Calculated properties

At the r2SCAN level, rhombohedral TiSiC₂ (space group R3m, #160) (+1% biaxial strain in the (0001) plane) shows a conduction-band effective mass of 0.81 m0. At the MACE-MPA-0 (machine-learned potential) level, monoclinic Ag₂Sb₂S₃Te₃ (space group Cm, #8) (remark: without LO-TO splitting) shows a maximum zone-center phonon frequency (no LO-TO splitting) of 311 cm⁻¹. At the PBE level, trigonal ScInGa₂O₆ (space group P3m1, #156) (remark: doubtful) shows a hole effective mass mh* harmonically averaged over directions of 0.706 m0. At the PBEsol level, Cs2SnPCl (space group P-6m2) (on the lattice of Cs2TiPCl) (remark: doubtful) shows a density of states N(E) averaged over approximately EF ± 0.2 eV of 0.414 states/eV per atom. At the PBE level, trigonal Ru₂Rh (space group P-3m1, #164) shows a density of states N(E) averaged over approximately EF ± 0.2 eV of 0.984 states/eV per atom. According to WC, monoclinic MnVSi₂ (space group P2₁, #4) has a computed energy gap of 0.00 eV. At the PBE level, BeLa2Sb2Te (space group P-6m2) (at 6 GPa) (remark: doubtful: the gap is so narrow that the bands may be crossed or inverted) shows a computed energy gap of 0.12 eV. At the PET-OMAD-S (machine-learned potential) level, hexagonal WO₃ (space group P6/mmm, #191) shows a cell volume per atom of 15.1 Å³/atom. Measurements on WO3 (P6/mmm) find a volume of 14.99 Å³/atom (diffraction).